[r2SCAN+rVV10] schafarzikite (FeSb2O4) (remark: without LO-TO splitting): highest zone-center phonon = 700 cm-1 [expt.: highest zone-centre phonon = 709 cm⁻¹ (polarised Raman)]
[RPBE] zircon-type YbPO4 (remark: without LO-TO splitting): highest zone-center phonon = 979 cm-1 [expt.: highest zone-centre phonon = 1065 cm⁻¹ (295 K, micro-Raman)]
[optB88-vdW] Cu2ZnSnSe4 in I-42m (remark: without LO-TO splitting): highest zone-center phonon = 213 cm-1 [expt.: Cu2ZnSnSe4 (I-4): highest zone-centre phonon = 236 cm⁻¹ (powder, Raman)]
[RPBE] Ti3AlC2 MAX phase (remark: without LO-TO splitting): highest zone-center phonon = 643 cm-1 [expt.: highest zone-centre phonon = 663 cm⁻¹ (by Raman scattering)]
[vdW-DF3-opt2] 2H-WSe2 in P63/mmc (remark: without LO-TO splitting): highest zone-center phonon = 301 cm-1 [expt.: highest zone-centre phonon = 310 cm⁻¹ (resonant Raman scattering)]
[AM05] AgGaTe2 (silver gallium telluride) in #122 (remark: without LO-TO splitting): highest zone-center phonon = 198 cm-1
[PET-OMAD, harmonic, on a structure that the potential relaxed and DFT didn't] corundum-type Mg4Ta2O9 in #165 (remark: without LO-TO splitting): highest zone-center phonon = 803 cm-1 [expt.: highest zone-centre phonon = 823 cm⁻¹ (powder, 84 K, Raman scattering)]
[vdW-DF2] KTaO3 in Pm-3m (remark: without LO-TO splitting): highest zone-center phonon = 502 cm-1 [expt.: highest zone-centre phonon = 543 cm⁻¹ (powder, 300 K, infrared reflectivity)]
[revTPSS] CuFeS2 in I-42d (remark: without LO-TO splitting): highest zone-center phonon = 363 cm-1
[vdW-DF2] Be in #194 (remark: without LO-TO splitting): highest zone-center phonon = 693 cm-1
[vdW-DF2] B1 BaSe (remark: without LO-TO splitting): highest zone-center phonon = 100 cm-1 [expt.: highest zone-centre phonon = 100 cm⁻¹ (infrared reflection TO mode)]
[r2SCAN+rVV10] rocksalt PbTe in #225 (remark: without LO-TO splitting): highest zone-center phonon = 35 cm-1 [expt.: highest zone-centre phonon = 31.7 cm⁻¹ (a transverse optical mode, at 300 K)]